Simulation summary

cubic perovskite CsCdF3 | HSE06@PBE | calculated direct band gap: 6.759 eV
MgSnS2, 2D sheet, +2% uniaxial strain along the shortest lattice vector | r²SCAN | energy relative to the unstrained structure: 1.504 meV atom⁻¹ | 2D uniaxial stress σ (positive in tension): 0.699 N/m
KF [Fm-3m] | r2SCAN+D3(BJ) | volume per atom: 18.5 Å³/atom; vs measured: volume 19.11 Å³/atom (diffraction)
vacancy-ordered double perovskite Rb2SnCl6, +1.5% [110] uniaxial strain | GGA-PBEsol | density: 3.212 g cm⁻³ | average nearest-neighbor distance: 2.695 Å | minimum first-shell distance around Cl: 2.443 Å | longest Cl bond length in the first coordination shell: 2.448 Å | mean transverse strain ε_trans: -0.379 %
RuNiAl2 [P4mm, No. 99] | GGA-PBE | formation enthalpy: -0.66 eV/atom
LaBi2FeO6 [R3, No. 146] | HSE | calculated band gap: 3.08 eV
TiMo [Cmmm, No. 65] | GGA-PBEsol | density: 7.754 g cm⁻³ | average nearest-neighbor distance: 2.641 Å | a: 3.134 Å | lattice parameter b: 4.623 Å | c lattice constant: 4.252 Å | average distance from the Ti site to its 8 nearest neighbors: 2.717 Å
Li2Fe2CS [P4mm, No. 99] | MACE-MPA-0 (machine-learned potential) | VRH shear modulus G: 37.95 GPa | aggregate Young's modulus Y (VRH): 94.09 GPa | second-order elastic constant C11: 215.4 GPa | second-order elastic constant C12: 55.65 GPa | second-order elastic constant C13: 31.66 GPa | second-order elastic constant C33: 42.46 GPa
parkerite-type Pd3Bi2Se2, -1% isotropic strain within the (100) plane | GGA-PBE | longest Se bond length in the first coordination shell: 2.494 Å | strain component in the direction normal to (100): 1.205 %
Zr5SiN8 [I-4, No. 82] | PET-MAD-S 1.6 (machine-learned potential) | volume per atom: 13.2 Å³/atom
Mo3S5Te, 2D sheet | GGA-PBE (remark: doubtful) | CBM depth below vacuum: 3.71 eV
PdPt3Ge2Si2 [Pm, No. 6] | revPBE | density of states within about 0.2 eV of the Fermi energy: 0.282 states/eV per atom
WPN3 [Amm2, No. 38], -1% isotropic strain within the (010) plane | GGA-PBEsol | energy relative to the unstrained structure: 3.896 meV atom⁻¹ | mean in-plane normal stress in the tension-positive convention: -4.522 GPa
In3P2As [P3m1] | GFN1-xTB (tight binding) (remark: without LO-TO splitting) | highest phonon wavenumber at q = 0 (without LO–TO splitting): 336 cm^-1
BiSbSe2Te [R3m, No. 160] | PBE+D3(BJ) | volume per atom: 28.9 Å³/atom
V2SnO5 [Cmc2_1, No. 36] | PBE+U | a: 14.08 Å | lattice parameter b: 5.009 Å | c lattice constant: 5.174 Å
Pt7Ni [P2/m, No. 10], +1% isotropic strain within the (001) plane | GGA-PBEsol | longest Ni bond length in the first coordination shell: 2.772 Å | strain component in the direction normal to (001): -1.025 %
galena (PbS), under +2.4% shear between [001] and [110] | GGA-PBE | calculated direct band gap: 0.470 eV; vs measured: unstrained PbS (rocksalt, Fm-3m): smallest direct gap 0.41 eV (300 K, direct)
Sn4Se5S3 [Cm, No. 8], +1.5% [001] uniaxial strain | DFT-LDA | calculated direct band gap: 0.774 eV
Bi2TiAlO6 [Amm2], -2% uniaxial strain along [010] | GGA-PBEsol | a: 7.774 Å | lattice parameter b: 5.369 Å | c lattice constant: 5.619 Å | density: 8.338 g cm⁻³ | average nearest-neighbor distance: 1.959 Å | minimum first-shell distance around O: 1.868 Å
Cd2SO [P4/mmm], -0.5% biaxial strain in the (110) plane | PET-OMat-S (machine-learned potential) | energy relative to the unstrained structure: 0.408 meV atom⁻¹ | mean in-plane normal stress in the tension-positive convention: -0.748 GPa
Fe6CdGe6 [Cmcm] | GGA-PBE | highest spin magnetic moment among all atomic sites: 1.940 μ_B
Ga6P5As [P-4m2, No. 115], +0.5% [100] uniaxial strain | PET-MAD-S 1.6 (machine-learned potential) | energy relative to the unstrained structure: 0.171 meV atom⁻¹ | tension-positive uniaxial stress: 0.572 GPa
KCo2Hg9 [P6/mmm] | r2SCAN+rVV10 | density of states within about 0.4 eV of the Fermi energy: 0.493 states/eV per atom | spin polarization around the Fermi energy: -32.47 % | highest spin magnetic moment among all atomic sites: 1.816 μ_B